compound	symmetry	system	method	remark	result	experimental value
alpha-germanium monotelluride	R3m, rhombohedral	+1.6% biaxial strain in the (0001) plane	GGA-PBE	-	hole eff. mass (directional harmonic avg.) 0.254 m₀	GeTe (R3m): hole mass 0.3 m_e (2e+20 carriers per cm³, density-of-states)
Al2NP	R3m, rhombohedral	-	LDA	without LO-TO splitting	ω_max(Γ) 654 cm^-1	-
LaRhSi3	I4mm, tetragonal	-	GGA-PBEsol	-	atomic volume 17.6 Å³ per atom	-
NaCl-type silver(I) chloride	-	-	GGA-PBEsol	-	arithmetic mean of the Voigt and Reuss shear moduli 7.81 GPa; Young's modulus (Voigt–Reuss–Hill average) 22.41 GPa; C11 78.85 GPa; C12 46.51 GPa; C44 4.57 GPa; maximum phonon frequency at Γ (simulation cell) 191.6 cm^-1	shear modulus 8.1 GPa (rock salt, 300 K, Hill average of single-crystal constants, ultrasonic pulse), Young's modulus 20 GPa, C11 59.6 GPa (cubic, single crystal, 298 K), C12 36.46 GPa (single crystal, 300 K), C44 6.25 GPa (NaCl structure, single crystal, 298 K)
fluorite-type copper dialuminide	-	-	EAM (force field)	-	atomic volume 17.0 Å³ per atom	CuAl2 (I4/mcm): volume 14.96 Å³/atom (diffraction)
nickel monoboride	Cmcm, orthorhombic	-3.6% biaxial strain in the (100) plane, other dimensions held	AM05	-	density of states within about 0.2 eV of the Fermi energy 0.259 states/eV per atom; Fermi velocity averaged over the Fermi surface 4.695 10⁵ m/s; E_strain 46.32 meV/atom; average of the two in-plane principal stresses (tension taken as positive) -28.76 GPa	-
SnS	P42/mmc	-	GGA-PBEsol	-	density of states within about 0.2 eV of the Fermi energy 0.490 states/eV per atom; Fermi velocity averaged over the Fermi surface 5.078 10⁵ m/s	-
ordered Sc0.5In0.5N	P3m1, trigonal	-	GGA-PBEsol	doubtful	hole eff. mass (directional harmonic avg.) 0.590 m₀	-
3C-silicon carbide	F-43m, cubic	-	optB88-vdW	-	conduction-band effective mass 0.30 m₀	electron mass 0.31 m_e (zincblende)
antiperovskite La3AlN	Pm-3m, cubic	-	GGA-PBEsol	-	atomic volume 25.5 Å³ per atom	-
SnMoSe4	I-4, tetragonal	-	LDA	-	lowest Γ-point phonon frequency excluding acoustic modes (imaginary reported as negative) 15.64 cm^-1	-
normal spinel magnesium orthotitanate	-	-	rigid-ion Morse (force field)	-	atomic volume 10.8 Å³ per atom	-
B4 zinc(II) oxide	-	+1.2% biaxial strain in the (0001) plane	GGA-PBEsol	-	C13 105.2 GPa; C33 193.6 GPa; C44 37.58 GPa; E_strain 1.735 meV/atom; average of the two in-plane principal stresses (tension taken as positive) 2.537 GPa; Poisson's ratio (Voigt–Reuss–Hill average) 0.368	unstrained ZnO (P63mc): C33 210.9 GPa (single crystal, 300 K), Poisson's ratio 0.358 (single crystal); unstrained ZnO (hexagonal, P63mc): C44 42.5 GPa (single crystal, 293 K); unstrained ZnO (zincite, P63mc): C13 104 GPa (single crystal, 298 K)
CaCu5-type YCu5	P6/mmm, hexagonal	-	LDA	-	lowest Γ-point phonon frequency excluding acoustic modes (imaginary reported as negative) 47.92 cm^-1	-
rhombohedral aluminium carbide	-	-	PBEsol on HSE06 bands + spin-orbit coupling	doubtful	c-axis hole mobility at 300 K 10.81 cm²/(V s)	-
WRuSi	F-43m, cubic	-	r²SCAN	without LO-TO splitting	ω_max(Γ) 315 cm^-1	-
ordered CsI0.5Cl0.5	P4/mmm, tetragonal	-	GGA-PBEsol	-	volumetric mass density 4.390 g/cm^3; average nearest-neighbor distance 3.747 Å; mean interatomic distance between chlorine and its 8 nearest neighbouring atoms 3.747 Å; mean interatomic distance between iodine and its 8 nearest neighbouring atoms 3.747 Å	-
GaBNP	P3m1, trigonal	-	GGA-PBEsol	-	conduction-band effective mass 0.24 m₀	-
Sr2ZnN2	I4/mmm, tetragonal	on the lattice of Ca2ZnN2	GLLB-SC	doubtful	conduction-band effective mass 0.76 m₀	-
TaP	Fdd2	-	GGA-PBEsol	-	unit-cell edge length a 4.684 Å; cell length b 4.685 Å; unit cell dimension c 11.27 Å; volumetric mass density 11.38 g/cm^3; average nearest-neighbor distance 2.510 Å; mean interatomic distance between phosphorus and its 6 nearest neighbouring atoms 2.517 Å	TaP (tetragonal, I41md): density 11.15 g/cm³ (theoretical density)
Ta3TiC2	P3m1, trigonal	-	PET-OMat-S (machine-learned potential)	doubtful: the cell is unstable against strain in DFT	incompressibility 208 GPa	-
β-cristobalite SiO2	I-42d	-3% biaxial strain in the (001) plane	r²SCAN	-	unit-cell edge length a 4.816 Å; volumetric mass density 2.324 g/cm^3; average nearest-neighbor distance 1.613 Å; shortest Si–X distance (X in the first shell) 1.613 Å; maximum distance from Si to its first-shell neighbors 1.613 Å	unstrained SiO2 (hexagonal): density 2650 kg/m³, or 2.65 g/cm³ (298 K); unstrained SiO2 (β-cristobalite, I-42d): a = 5.07, c = 7.17 Å
GaAl2P2N	I-4m2, tetragonal	-	WC	-	hole eff. mass (directional harmonic avg.) 0.265 m₀	-
TiRu2Al	P4/mmm, tetragonal	-	GGA-PBE	-	density of states within about 0.2 eV of the Fermi energy 0.625 states/eV per atom; Fermi velocity averaged over the Fermi surface 4.104 10⁵ m/s	-
MoCo2Al	P4/mmm, tetragonal	-	r²SCAN	-	θD^el 612.6 K	-
α-gallium(III) oxide	R-3c, rhombohedral	-	PBE+D3	-	conduction-band effective mass 0.23 m₀	Ga2O3 (alpha (corundum, rhombohedral), R-3c): electron mass 0.316 m_e (film, along c, infrared ellipsometry)
rock-salt CaS	Fm-3m	at 3 GPa	PET-OMAD-S (machine-learned potential)	-	atomic volume 21.3 Å³ per atom	CaS (Fm-3m) at ambient pressure: volume 23.03 Å³/atom (diffraction)
Pt2Al3	P-3m1, trigonal	+3% biaxial strain in the (0001) plane	GGA-PBEsol	-	density of states within about 0.2 eV of the Fermi energy 0.189 states/eV per atom; orientationally averaged unscreened plasma frequency 5.440 eV; Drude plasma frequency for light polarized in the basal plane 5.881 eV; mean ρ0 × λ over crystal directions 16.50 10⁻¹⁶ Ω m²; basal-plane ρλ 14.12 10⁻¹⁶ Ω m²; ρλ figure of merit for c-axis transport 24.91 10⁻¹⁶ Ω m²	-
WC-type niobium mononitride	-	-2% biaxial strain in the (11-20) plane	GGA-PBEsol	without LO-TO splitting	ω_max(Γ) 590 cm^-1	-
Ru3Al	Immm, orthorhombic	-	GGA-PBEsol	-	density of states within about 0.2 eV of the Fermi energy 0.908 states/eV per atom; Fermi velocity averaged over the Fermi surface 3.244 10⁵ m/s; arithmetic mean of the Voigt and Reuss shear moduli 128.2 GPa; Young's modulus (Voigt–Reuss–Hill average) 332.4 GPa; orientationally averaged unscreened plasma frequency 5.177 eV; mean ρ0 × λ over crystal directions 7.597 10⁻¹⁶ Ω m²	-
rock-salt NaBr	Fm-3m	+2% biaxial strain in the (111) plane	HSE06@PBE	-	calculated direct gap Eg,dir 5.132 eV	unstrained NaBr (rock-salt, Fm-3m): band gap 7.5 eV (approximate)
wurtzite zinc(II) selenide	P6_3mc, hexagonal	-	MS2	-	conduction-band effective mass 0.12 m₀	ZnSe (zincblende, F-43m): electron mass 0.14 m_e (300 K)